First-principles data

GFN1-xTB (tight binding) predicts that Sn2Si3Ge3 (Cm) has a volume per atom of 25.1 Å3/atom.
HSE predicts that RbMg4Sb3 (rubidium magnesium antimonide) (P4/mmm, tetragonal) has a volume per atom of 31.4 Å3/atom.
HSE gives MgHg4STe4 (Imm2) (-1% uniaxial strain along [001]) a volume per atom of 32.6 Å3/atom.
r2SCAN+D3(BJ) predicts that Ag2MgS4Si (I-42m, tetragonal) has a volume per atom of 21.3 Å3/atom.
MACE-MPA-0 (machine-learned potential) gives TiOs2Ge (titanium osmium germanide) (Fm-3m, cubic) a volume per atom of 14.3 Å3/atom.
GGA-PBEsol gives AlAsGa2Sb2 (I-4m2, tetragonal) (uniaxial [110] strain of -3%) a volume per atom of 21.0 Å3/atom.
GGA-PBEsol gives CoAuIn3 intermetallic (P3m1, trigonal) (at p = 3 GPa) a volume per atom of 18.7 Å3/atom.
PET-OMat-S (machine-learned potential) gives BaCO3 (R32) a volume per atom of 17.6 Å3/atom. As measured, BaCO3 (Pnma) has a volume of 15.23 Å³/atom (298 K, diffraction).
GGA-PBEsol gives Mg2SnSiO6 (R3) a volume per atom of 10.0 Å3/atom.
HSE12s predicts that CdZn4S3Te2 (R3m) (at 4 GPa) has a volume per atom of 23.1 Å3/atom.
GGA-PBEsol gives ZrScAg8 intermetallic (P4/m, tetragonal) a volume per atom of 17.3 Å3/atom.
GGA-PBEsol predicts that Pd2Rb4S3Se (Cm, monoclinic) has a volume per atom of 26.4 Å3/atom.
HSE06+D3 gives BiSbTe2Br2 (Pm) a volume per atom of 34.5 Å3/atom.
r²SCAN predicts that NaAlPb2O6 (sodium aluminum lead oxide) (R3, rhombohedral) has a volume per atom of 12.2 Å3/atom.
GGA-PBEsol predicts that Cu2MgS4Si (I-42m, tetragonal) (biaxial ε∥ = +2.25%, (001) plane) has a volume per atom of 18.5 Å3/atom. In experiments on unstrained Cu2MgS4Si (Pmn21), the volume is 18.83 Å³/atom (293 K, diffraction).
HSE gives Cs2NaAlBr6 (Fm-3m) a volume per atom of 33.1 Å3/atom.
HSE predicts that Pb3S2Te2Zn (R3m, rhombohedral) has a volume per atom of 36.1 Å3/atom.
LDA gives TiNi2Ge (titanium nickel germanide) (P6_3/mmc, hexagonal) a volume per atom of 12.5 Å3/atom.
GGA-PBEsol gives ErAuCu4 (F-43m) a volume per atom of 14.3 Å3/atom.
r²SCAN predicts that BaSn2Te3 (barium tin telluride) (C2/c, monoclinic) has a volume per atom of 41.2 Å3/atom.
GGA-PBEsol predicts that rutile germania (uniaxial [001] strain of +1%) has a volume per atom of 9.5 Å3/atom. When unstrained GeO2 (P42/mnm) is measured, the volume is 9.23 Å³/atom (diffraction).
GGA-PBEsol predicts that InPS4 (I-4) has a volume per atom of 23.8 Å3/atom. Measurements on it find a volume of 23.87 Å³/atom (diffraction).
r²SCAN predicts that SrLaZnIn intermetallic (F-43m, cubic) has a volume per atom of 30.3 Å3/atom.
rVV10 gives SSeTa2Ti2 (Imma, orthorhombic) a volume per atom of 18.5 Å3/atom.
GGA-PBEsol gives calcium sulfide (CaS) (P6_3/mmc, hexagonal) (uniaxial [11-20] strain of +1%) a volume per atom of 22.8 Å3/atom. As measured, unstrained CaS (Fm-3m) has a volume of 23.03 Å³/atom (diffraction).
PET-OMat-S+D3(BJ) (machine-learned potential) gives LaLuO3 (P-6m2) a volume per atom of 19.7 Å3/atom.
PET-OMAD-S (machine-learned potential) predicts that LaMo2Sn2C (lanthanum molybdenum tin carbide) (P4/mmm, tetragonal) has a volume per atom of 19.0 Å3/atom.
GGA-PBEsol gives Cu3AuAl4 (P4/mmm) a volume per atom of 13.7 Å3/atom.
GGA-PBEsol gives InAl4P4As (R3m) (-2% uniaxial strain along [1-100]) a volume per atom of 21.6 Å3/atom.
HISS gives RaBaSe2 (radium barium selenide) (R-3m, rhombohedral) a volume per atom of 37.9 Å3/atom.
r²SCAN gives Mg5Se2Te3 (I-4m2) (-1.6% uniaxial strain along [001]) a volume per atom of 30.5 Å3/atom.
GGA-PBEsol predicts that InGa2AlP4 (indium gallium aluminum phosphide) (I-42m, tetragonal) has a volume per atom of 21.4 Å3/atom.